Computed values

- ScIn2AlO6 [R3]: r²SCAN calculated band gap 3.3 eV
- Fe2Ni2SiP [Pmc21]: PBE lattice parameter a 3.547 Å, b-axis length 6.784 Å, lattice parameter c 5.533 Å
- ScH2F [P4/mmm]: PET-MAD-S 1.6 (machine-learned potential) second-order elastic constant C44 15.66 GPa
- TiSnS4, sheet: HSE06 calculated band gap 0.9 eV
- Pt3PdSi4 [Pmc21], uniaxial strain ∥ [100]: -1.5%: LAK D(E) averaged from about 0.4 eV below to about 0.4 eV above EF 0.234 states/eV per atom
- Ca2CdGe [Fmmm], uniaxial strain ∥ [001]: +2%: PBE atomic volume 26 Å³/atom
- Hf2Se3S, sheet, +1.6% uniaxial strain along a shortest lattice vector, other dimensions held: revTPSS harmonic mean of the directional hole effective masses 0.199 m_0
- CdZnSi4O10 [Amm2]: MACE-MPA-0 (machine-learned potential) B0 168 GPa
- Al8P3NAs4 [R3m]: GFN1-xTB (tight binding) softest optical mode frequency at q = 0 (negative if unstable) 43.10 cm⁻¹
- Ba2CuMnF9 [P21]: r²SCAN maximum local spin moment 3.740 μ_B
- SnZn2O3 [P63mc]: PBEsol ΔEf -1.3 eV/atom
- Sr2HfPbO6 [Fm-3m]: MACE-MPA-0 (machine-learned potential) longitudinal wave speed cL in a polycrystal 5.753 km s⁻¹, isotropic aggregate VS 3.187 km s⁻¹, Debye temperature (elastic) 429.9 K
- Al3GaSb2As2 [Cmm2], biaxially strained by +2.4% in the (001) plane: LDA electron band mass 0.12 m_0
- NbSnS2 [P63/mmc], under an applied pressure of 4.5 GPa: r²SCAN lattice parameter a 3.281 Å, lattice parameter c 17.16 Å, density ρ 5.726 g/cm^3, mean nearest-neighbour distance 2.523 Å, shortest bond length from Nb to its first coordination sphere 2.454 Å, longest Nb–neighbour distance in the first coordination sphere 2.454 Å [experiment: NbSnS2 (P63/mmc) at ambient pressure: density = 5.51 g/cm³ (X-ray density, X-ray powder diffraction); NbSnS2 (hexagonal, Sn-intercalated NbS2, P63/mmc) at ambient pressure: a = 3.324, c = 17.37 Å]
- La3TaO7 [Cmmm]: MACE-MPA-0 (machine-learned potential) atomic volume 16 Å³/atom
- V2Co2O3F9 [C2]: PBE+U atomic volume 13 Å³/atom
- FeCo2NiB4 [Amm2], uniaxial strain ∥ [001]: +2.4%: PET-OMat-S (machine-learned potential) energy difference ΔE with respect to the unstrained lattice 4.995 meV/atom, axial stress under uniaxial loading (tensile positive) 8.185 GPa
- WMo2N3 [C2/m], C2/m ordered phase, 50% dissimilar pairs: PET-MAD-S 1.6 (machine-learned potential) ΔEf -0.4 eV/atom
- Ag2Se [I4/mmm], biaxially strained by +1% in the (001) plane: PET-OMat-S (machine-learned potential) (remark: without LO-TO splitting) ω_max(Γ) 79 cm⁻¹
- AsSbO4 [Pnna]: PBE ΔEf -1.2 eV/atom
- C40 NbSi2 [P6422]: PET-OMat-S (machine-learned potential) second-order elastic constant C44 117.0 GPa [experiment: C44 = 145.3 GPa (single crystal, resonant ultrasound spectroscopy)]
- GaInAl2N4 [P4/mmm]: r²SCAN calculated band gap 1.8 eV
- Sr6Co2Rh3O15 [R32]: PBE+U total magnetic moment per atom 0.1 μB/atom
- PbCl2, sheet, both in-plane lattice constants changed by +3%: PBE (remark: without LO-TO splitting) ω_max(Γ) 162 cm⁻¹